First-principles data

formula	space group	case	functional	remark	result	measured
CuAu-type GaInAs$_2$	-	-	DFT-LDA	without LO-TO splitting	top zone-centre optical mode 245 cm-1	-
FePt2Ni	P4/mmm	-	GGA-PBEsol	-	unit-cell parameter a 3.810 Å; cell parameter along the c axis 3.629 Å; calculated density 15.90 g cm⁻³; average nearest-neighbor distance ⟨d$_{NN}$⟩ 2.631 Å	a = 3.871, c = 3.635 Å (ferronickelplatinum), density = 15.39 g/cm³ (ferronickelplatinum)
tetragonal La$_2$CH$_2$	I$\bar{4}$m2	-	LAK	-	atomic volume 27.0 Å³/atom	-
rhombohedral SnGeC$_8$	R3m	-	GFN1-xTB (tight binding)	without LO-TO splitting	top zone-centre optical mode 1196 cm-1	-
monoclinic Nb$_4$AsP$_3$	C2	-2% uniaxial strain along [010]	GGA-PBE	-	longest center-to-vertex distance in the Nb coordination polyhedron 2.588 Å; average transverse strain 0.515 %	-
NbSnTe$_4$	-	2D sheet	GGA-PBE	-	density of states N(E) averaged over approximately E$_F$ ± 0.2 eV 0.301 states/eV per atom	-
monoclinic Mg$_2$Zn$_3$O$_5$	Cm	-1.2% biaxial strain in the (001) plane	r2SCAN meta-GGA	-	longest center-to-vertex distance in the O coordination polyhedron 1.981 Å; out-of-plane strain normal to (001) 1.565 %	-
trigonal YGa$_5$N$_6$	P$\bar{3}$m1	-	DFT-LDA	-	atomic volume 10.1 Å³/atom	-
HfS$_2$	-	2D sheet	GGA-PBE	-	hole effective mass (harmonic mean over directions) 0.258 m_0	-
trigonal TaNb$_2$WC$_2$	P3m1	P3m1 order with 10% unlike pairs	GGA-PBE	-	computed VBM–CBM gap 0.00 eV	-
ZrSi3C2Ge2	P3m1	-	DFT-LDA	-	E$_{form}$ 0.04 eV atom⁻¹	-
rhombohedral CaY$_2$CrO$_6$	R$\bar{3}$	-1% biaxial strain in the (0001) plane	GGA-PBEsol	-	unit-cell parameter a 5.626 Å; cell parameter along the c axis 13.43 Å; calculated density 4.952 g cm⁻³; average nearest-neighbor distance ⟨d$_{NN}$⟩ 2.004 Å; smallest first-neighbour distance of chromium 1.912 Å; longest center-to-vertex distance in the Cr coordination polyhedron 1.912 Å	-
rhombohedral NaLiBi$_2$O$_6$	R3	-	MACE-MPA-0 (machine-learned potential)	-	lowest zone-center optical phonon frequency (negative if imaginary) 118.7 cm-1	-
Cs2GeSnBr2Cl4	I4/mmm	-	PET-MAD-S 1.6 (machine-learned potential)	-	lowest zone-center optical phonon frequency (negative if imaginary) -107.5 cm-1	-
monoclinic HfTiRu$_2$O$_8$	P2/m	+2.4% uniaxial strain along [100]	PET-OMAD-S (machine-learned potential)	-	E(ε) − E(0) 1.937 meV atom⁻¹; axial stress under uniaxial loading (tensile positive) 2.429 GPa	-
rhombohedral Fe$_4$SnSi$_3$	R3	-0.5% uniaxial strain along [0001]	GGA-PBE	-	density of states N(E) averaged over approximately E$_F$ ± 0.2 eV 0.840 states/eV per atom; DOS spin polarization near E$_F$ -74.13 %; maximum local spin moment 1.502 μB; E(ε) − E(0) 0.285 meV atom⁻¹; axial stress under uniaxial loading (tensile positive) -1.191 GPa	-
monoclinic SnGeTe$_2$	Cm	-	GGA-PBEsol	-	atomic volume 28.3 Å³/atom	-
tetragonal PtNi$_2$	I4/mmm	-	PET-OMat-S (machine-learned potential)	without LO-TO splitting	top zone-centre optical mode 254 cm-1	-
cubic Ag	Fm$\bar{3}$m	-	GGA-PBEsol	-	C44 53.03 GPa; VRH Poisson's ratio 0.368; polycrystalline longitudinal sound velocity 3.931 km/s; v$_t$ (polycrystal) 1.796 km/s; θ$_D$ from the mean sound velocity 236.0 K	C44 = 44 GPa (fcc, single crystal), Poisson's ratio = 0.37 (polycrystal, 295 K), longitudinal speed of sound = 3704 m/s (isotropic, derived from tabulated elastic moduli), transverse speed of sound = 1.61 km/s (isotropic), Debye temperature = 220 K (approximate, rounded value)
27R-SiC	R3m	-1.2% biaxial strain in the (0001) plane	GFN1-xTB (tight binding)	-	average electron effective mass 0.56 m_0	unstrained SiC (α, P63mc): electron mass = 0.6 m_e (averaged effective mass)
Na2H2OS	Pm	-0.8% uniaxial strain along [001]	GGA-PBEsol	-	atomic volume 13.8 Å³/atom	-
orthorhombic Nb$_2$OC	Imm2	-	GGA-PBEsol	-	computed VBM–CBM gap 0.00 eV	-
orthorhombic KYCu$_2$O$_4$	Amm2	-	DFT-LDA	-	density of states N(E) averaged over approximately E$_F$ ± 0.2 eV 0.159 states/eV per atom; DOS spin polarization near E$_F$ -50.93 %	-
monoclinic Lu$_2$PCl$_2$Br	P2/m	-	PBE+D3(BJ)	-	computed E$_g$^dir 1.972 eV	-